Simulation summary

[DFT (r2SCAN)] Fr2PbF4 in I4/mmm: E above hull = 3 meV per atom, mass per unit volume = 6.77 g/cm³, heat of formation with spin-orbit effects included = -2.648 eV atom⁻¹
[DFT (r2SCAN)] BaIn2Sn2 in I4/mmm: electric field gradient (EFG) Vzz at barium nuclei = 2.59 ×10²¹ V/m², asymmetry parameter of the electric field gradient at Ba = 0.00, Ba quadrupolar coupling constant CQ (absolute value) = 14.8 MHz, maximum barium nuclear quadrupole resonance (NQR) frequency = 7.40 MHz, electric field gradient (EFG) Vzz at indium nuclei = -2.36 ×10²¹ V/m², asymmetry parameter of the electric field gradient at In = 0.00
[DFT (r2SCAN)] orthorhombic Cu8SiSe6: CBM effective mass = 0.19 m₀
[r²SCAN+rVV10 shifted to the HSE06 gap] C18H12Br5Fe2N6S6 in R3: no(589 nm) = 1.93, refractive index at 589 nm for light polarized along c = 2.04
[DFT (r2SCAN)] TlCu3Se2 in C2/m: shortest Cu–Se bond length = 2.38 angstrom, shortest Tl–Se bond length = 3.28 angstrom
[r²SCAN+rVV10] HgCdBr4 in P-4m2: energy spacing of the two uppermost valence bands = 0.00 eV
[DFT (r2SCAN)] Ca3Rh2Ag in P4/mmm: atomic volume = 21.3 Å³/atom
[DFT (r2SCAN)] magnesium tantalate in Pbcn: bulk modulus K = 156 GPa; vs lab value: MgTa2O6 (P42/mnm): bulk modulus = 205.8 GPa (powder, high-pressure synchrotron X-ray diffraction)
[DFT (r2SCAN)] Rh5CuIn4 in P4/mmm: 5p-projected electron count per In site in the occupied bands = 2.0, DOS-weighted average of E − EF over occupied In 5p states = -4.11 eV
[DFT (r2SCAN)] Ba2Ag3GaGe4 in P-4m2: plasma frequency ωp = 4.11 eV, rms Fermi velocity ⟨v_F²⟩^(1/2) = 6.19 ×10⁵ m/s, figure of merit ρ0λ = 19.3 ×10⁻¹⁶ Ω m², lowest Drude plasma frequency = 2.44 eV, maximum Drude plasma frequency = 4.73 eV, ρ0λ along the best axis = 15.1 ×10⁻¹⁶ Ω m²
[r²SCAN shifted to the HSE06 gap] SrEu2(PO4)2 in R-3m: no(589 nm) = 1.82, refractive index at 589 nm for light polarized along c = 1.80
[DFT (r2SCAN)] Rh3PdSn2 in Pmc21: Im ε_inter at ħω = 0.5 eV = 75, Im ε_inter at ħω = 0.75 eV = 52, Im ε_inter at ħω = 1 eV = 44, Im ε_inter at ħω = 1.25 eV = 39, Im ε_inter at ħω = 1.5 eV = 31, Im ε_inter at ħω = 2 eV = 19
[DFT (r2SCAN)] LaIr6Ge4 in P-6m2: color coordinate L* = 76, CIELAB a* = 0.00, CIE 1976 b* coordinate = 1, CIELAB chroma C* = 1
[DFT (r2SCAN)] Cs3K2IrO6 in C2/m: 2p-projected electron count per O site in the occupied bands = 5.0, DOS-weighted average of E − EF over occupied O 2p states = -2.41 eV
[DFT (r2SCAN)] Sr2AgGa3 in Fmmm: formation energy per atom = -0.48 eV atom⁻¹
[DFT (r2SCAN)] Sc2PtZn in Fm-3m: C11 = 164 GPa, C12 = 92.7 GPa, C44 = 62.0 GPa
[DFT (r2SCAN)] RhPdSn4 in P4/mmm: Im ε_inter at ħω = 3 eV = 14, Im ε_inter at ħω = 5 eV = 7.7
[DFT (r2SCAN)] Li2PdAuCd4 in P4/mmm: DOS at the Fermi level (SOC included) = 0.28 per eV per atom
[DFT (r2SCAN)] Cs6PoO6 in R-3: effective mass of holes in the a–b plane = 7.2 m₀, hole effective mass along the c axis = 11 m₀
[DFT (r2SCAN)] Y3AsP2 in P-3m1: atomic volume = 23.5 Å³/atom
[r²SCAN+U] K4AgNp3O12 in Im-3m: largest local spin moment inside an integration sphere = 1.05 Bohr magnetons
[r²SCAN+U] Rb2SrPuBr8 in P-1: onset of opposite-spin states below the top of the valence band = 0.03 eV, opposite-spin CBM relative to the overall CBM = 1.22 eV
[r²SCAN+rVV10] La2AuGaSe5 in Cmc21: average Bader volume per La atom = 21.6 Å³, average Bader volume per Au atom = 23.8 Å³, average Bader volume per Ga atom = 13.6 Å³, average Bader volume per Se atom = 29.1 Å³
[DFT (r2SCAN)] CuAgAl in I4mm: formation energy per atom = -0.09 eV atom⁻¹